DFT results

At the rVV10 level, Pb4S3O (Pm) shows a mass density of 7.367 g/cm^3, a mean nearest-neighbor separation of 2.674 angstrom, a cell length a of 6.002 angstrom, a cell parameter along the b axis of 5.885 angstrom, a c-axis lattice parameter of 6.006 angstrom and a β (conventional cell) of 91.08 deg.

According to DFT (LDA), Li3SbS4 (P-43m) (+1% biaxial strain in the (001) plane) (remark: doubtful) has a direction-averaged optical dielectric constant of 4.613 and a polarization-averaged long-wavelength refractive index of 2.148.

At the PET-MAD-S 1.6 (machine-learned potential) level, AlNbO4 (F-43m) shows a minimum optical phonon frequency ω_min at the Γ point (imaginary modes negative) of -32.94 cm⁻¹.

According to DFT-HSE06, LaAgMo2O8 (I-4) has a cell length a of 5.391 angstrom, a c-axis lattice parameter of 11.70 angstrom, a mass density of 5.537 g/cm^3, a mean nearest-neighbor separation of 1.891 angstrom and a mean bond length at the Mo site for 4-fold coordination of 1.762 angstrom.

According to BLYP, Ag2AlCu (P4mm, tetragonal) has a density of states N(E) averaged over approximately E_F ± 0.2 eV of 0.258 states/eV per atom and a Fermi velocity averaged over the Fermi surface of 9.759 10⁵ m/s.

In the lab, Fe3Ge (P63/mmc) shows a volume of 12.21 Å³/atom (diffraction). At the DFT-HSE06 level, L12 Fe3Ge shows a V/N of 13 A^3/atom.

According to DFT-r2SCAN, HfMg2O4 (C2/m, monoclinic) (-2.25% (100) biaxial strain) has a minimum optical phonon frequency ω_min at the Γ point (imaginary modes negative) of 148.7 cm⁻¹, a direction-averaged optical dielectric constant of 3.203 and a polarization-averaged long-wavelength refractive index of 1.790.

At the DFT-HSE06 level, SrPbCdO2ICl (Cm) shows a minimum optical phonon frequency ω_min at the Γ point (imaginary modes negative) of 49.88 cm⁻¹.

At the DFT-r2SCAN level, ordered Si0.5Sn0.5 (P-6m2, hexagonal) (-2% (0001) biaxial strain) (remark: without LO-TO splitting) shows a top zone-centre optical mode of 451 cm⁻¹.

At the DFT-HSE06 level, In2LiSbTe2 (I-4m2, tetragonal) (-1.5% (110) biaxial strain) shows a calculated lowest direct bandgap of 1.079 eV, an E(ε) − E(0) of 1.985 meV per atom and a direction-averaged in-plane stress σ_ip (positive for tension) of -0.637 GPa.

At the DFT-PBEsol level, AgMgSn (F-43m, cubic) shows a bulk modulus B_0 of 64 GPa.

According to DFT-r2SCAN, Mg3S2Se (Immm, orthorhombic) has a shear modulus (VRH average) of 53.68 GPa, an isotropic Young's modulus in the Voigt–Reuss–Hill (VRH) scheme of 130.2 GPa, a Poisson's ratio (Hill) of 0.213, a v_L (polycrystal) of 6.743 km s⁻¹ and an aggregate shear-wave velocity V_S of 4.071 km s⁻¹.